Computed values

With r2SCAN meta-GGA, we obtain for a (001)-oriented Ni5CoSi2 surface (No. 123) a surface energy of 2.57 J/m².

Calculations on a (10-14)-oriented Ti2CO surface (No. 166) with r2SCAN meta-GGA yield a surface energy of 1.66 J/m².

Calculations on Sb2O3F3 (R32) with r2SCAN+rVV10 yield a bulk modulus of 46 GPa.

Calculations on SnTi2CaO6 (No. 36) with r2SCAN meta-GGA yield an energy of formation of -2.92 eV per atom.

With GGA-PBEsol, we obtain for a (331)-oriented Co4ZrLu surface (No. 216) (no spin) a surface energy of 2.48 J/m².

Calculations on VRh11O18 (No. 147) with r2SCAN+U yield a shear modulus of 109 GPa and a Young's modulus of 285 GPa.

Calculations on Al2Ga3In (No. 123) with GGA-PBEsol yield a volume of 18.4 Å³ per atom.

Calculations on Cu2Ag2BaTlSe4 (No. 35) with r2SCAN meta-GGA yield an energy of formation of -0.65 eV per atom.

With r2SCAN+rVV10, we obtain for SnCuPdMg2Sb (No. 160) a shear modulus of 37 GPa and a Young's modulus of 97 GPa.

Calculations on NiLiAsO4 (No. 74) with r2SCAN+U yield a bulk modulus of 148 GPa.

With r2SCAN+rVV10, we obtain for CuSrPF (No. 129) a bulk modulus of 78 GPa.

With GGA-PBEsol, we obtain for La2Ba3Ge2Se4 (No. 166) an energy of formation of -1.69 eV per atom.

With HSE06 hybrid DFT, we obtain for Mg6SeS5 (C2/m) a theoretical least direct gap of 3.63 eV, a theoretical band gap with spin-orbit coupling of 3.48 eV, a density of 2.96 g/cm³ and an energy above competing phases of 10 meV/atom.

With r2SCAN with independent particles and HSE06's gap, at long wavelengths, we obtain for AuPt2Zr2YSb4 (No. 9) a long-wave birefringence by independent particles of 0.114 and a long-wave refractive index by independent particles of 4.90.

Calculations on Ir3Sm7O18 (No. 2) with r2SCAN meta-GGA yield an energy of formation of -2.64 eV per atom.

With Boltzmann equation in PET-MAD, on a structure that the potential relaxed and DFT didn't, we obtain for RbGeB3 (No. 166) (temperature: 300) a share of the lattice thermal conductivity that is tunnelling between modes at 300 K by the Boltzmann equation in a learned potential of 1.22 %, a share of the heat-carrying phonons' scattering that is by four-phonon collisions at 300 K by the Boltzmann equation in a learned potential of 5.9 %, a free path beyond which half of the heat is carried at 300 K by the Boltzmann equation in a learned potential of 78.7 nm, a lattice thermal conductivity along a at 300 K by the Boltzmann equation in a learned potential of 14.65 W/(m K), a lattice thermal conductivity along b at 300 K by the Boltzmann equation in a learned potential of 14.65 W/(m K) and a lattice thermal conductivity along c at 300 K by the Boltzmann equation in a learned potential of 4.48 W/(m K).

Calculations on zinc-blende yttrium nitride with HSE06 hybrid DFT yield a volume of 18.1 Å³ per atom. Experiment gives YN (Fm-3m) a volume of 14.50 Å³/atom (diffraction).

With r2SCAN meta-GGA, we obtain for sodium aluminate (No. 61) a shear modulus of 48 GPa and a Young's modulus of 120 GPa.

Calculations on NiCsO2 (No. 1) with r2SCAN+U yield a theoretical least direct gap of 1.62 eV.

Calculations on erbium orthoborate (No. 2) with r2SCAN+rVV10 yield a shear modulus of 91 GPa and a Young's modulus of 231 GPa.

With GGA-PBEsol, we obtain for Ta4CaBaNa2O12 (No. 71) a shear modulus of 101 GPa and a Young's modulus of 249 GPa.

With r2SCAN meta-GGA, we obtain for AlY3N (No. 221) a product of λ and the phonons' mean square energy in r2SCAN, with any correction for spin-orbit coupling of 160 meV² and a logarithmic mean energy of the phonons that couple of 20.7 meV.

With r2SCAN meta-GGA, we obtain for Al2GaLiGeAs4 (No. 160) a theoretical band gap of 0.92 eV.

Calculations on PdBa4 (No. 139) with r2SCAN+rVV10 yield a density of 4.10 g/cm³, an energy above competing phases of 8 meV/atom, a cohesive energy of 2.92 eV/atom and a states at Fermi level of 0.62 per eV per atom.

With r2SCAN meta-GGA, we obtain for a (11-26)-oriented Ge2Te3 surface (No. 166) a work function of 4.93 eV.

Calculations on TiLiO2 (No. 59) with r2SCAN meta-GGA yield an energy of formation of -2.83 eV per atom.

Calculations on HgCs2SiTe4 (No. 5) with r2SCAN+rVV10 yield a net moment of 0.00 μB per atom.

Calculations on GaInTl2Te4 (No. 121) (temperature: 300) with derived from AMSET without the carriers' screening of phonons (r2SCAN's bands fitted to HSE06's, with spin-orbit coupling), and from the phonons' Boltzmann equation (r2SCAN+rVV10) yield a peak figure of merit with electrons at 600 K for the lattice scaled from 300 K of 1.90.

Calculations on a (011)-oriented CoReGd surface (No. 74) with r2SCAN meta-GGA yield a surface energy of 2.14 J/m².

With r2SCAN meta-GGA, we obtain for Ti7Be4PbSr6BaO26 (No. 1) a net moment of 0.00 μB per atom.

With r2SCAN meta-GGA, we obtain for NaMgH3 (Pnma) a shear modulus of 31 GPa and a Young's modulus of 74 GPa.

Calculations on MnZnCu3S5 (No. 160) with r2SCAN meta-GGA yield a theoretical band gap of 0.00 eV.